{"formula": "rocksalt silver(I) chloride", "sg": "Fm-3m, no. 225", "case": "-3% biaxial strain in the (110) plane", "xc": "GFN1-xTB (tight binding)", "cell volume per atom [Å3/atom]": 21.4, "expt.": "unstrained AgCl (Fm-3m): volume 21.33 Å³/atom (diffraction)"}
{"formula": "ordered GaTe0.75Se0.25", "sg": "P3m1, no. 156", "case": "+1% uniaxial strain along [0001]", "xc": "r2SCAN+D3(BJ)", "harmonic mean of the directional hole effective masses [mₑ]": 0.278}